Computed values

formula, symmetry, system, functional, remark, volume [Å³ per atom], measured
LiGaNb2O6, Pmm2, at 8 GPa, r²SCAN, -, 11.0, -
O2Zr, Pbcn, -, PBEsol, -, 12.6, O2Zr (P21/c): volume 11.74 Å³/atom (diffraction)
HfO8Si2Sn, Imm2, -, PET-OMAD-S (machine-learned potential), -, 10.1, -
InO7ScSi2, C2, at p = 3 GPa, PBEsol, -, 11.6, -
CHf2N4Zr3, I4mm, +2% uniaxial deformation along [110], PBE, -, 12.3, -
MgO2, R-3m, -, MACE-MPA-0 (machine-learned potential), -, 10.5, -
Si3C2, Cm, -1.6% uniaxial strain along [010], GFN1-xTB (tight binding), -, 13.0, -
MnO, I-4m2, -1.5% biaxial strain in the (001) plane, SevenNet-0 (machine-learned potential), doubtful: it relaxed to a cell whose proportions differ from the given one's by over 8%, 14.0, unstrained MnO (Fm-3m): volume 10.96 Å³/atom (diffraction)
Ag, C2/m, biaxially strained by +1.2% in the (001) plane, LDA, -, 16.4, "unstrained Ag (Fm-3m): volume 17.05 Å³/atom (293 K, diffraction)"
AlAs4In3, R3m, biaxially strained by -1.5% in the (0001) plane, PBEsol, -, 26.7, -
WNb3, P4/mmm, -, PET-OMat-S (machine-learned potential), -, 17.6, -
YScAlN3, Imm2, -, r²SCAN, -, 11.6, -